Computed values

tetragonal MgSc2SiO6 [I4/m]
functional: HSE06+BSE
binding energy of the lowest zero-momentum exciton: 0.456 eV
n(589 nm) with excitonic effects: 2.244

Ta2GaGe [R3m]
functional: PBEsol
volume per atom: 16.5 Å^3/atom

B2 FeSi
functional: TM
calculated electronic band gap: 0.00 eV
measured: FeSi (cubic B20, P213): band gap 0.07 eV (single crystal, infrared reflectivity)

tetragonal DyRuSi3 [I4mm]
functional: PBEsol+SOC
magnetic moment: 0.93 μ_B/atom

hexagonal Sr2CoAuP2 [P-6m2]
functional: HSE06
remark: doubtful
formation energy from the elements: -0.80 eV/atom

orthorhombic YZn2AlSi [Imm2]
functional: PBEsol
lowest zone-center optical phonon frequency (negative if imaginary): 98.88 1/cm
λ: 0.348
electronic mean free path at T = 300 K: 7.685 nm

rhombohedral Sc2Co3Ir [R-3m]
functional: r2SCAN
lowest zone-center optical phonon frequency (negative if imaginary): 112.2 1/cm

trigonal KIrS2 [P-3m1]
functional: AM05
volume per atom: 20.0 Å^3/atom